DFT results

chromium sulfide bromide (CrSBr) in Pmmn by B3LYP → net spin moment 1.0 Bohr magnetons per atom; vs measured: saturation moment per atom = 0.9167 μB (orthorhombic layered van der Waals, single crystal, in a saturating field, magnetization)
SrCaMn2O5 in Pmmm by GGA-PBEsol → net spin moment 0.8 Bohr magnetons per atom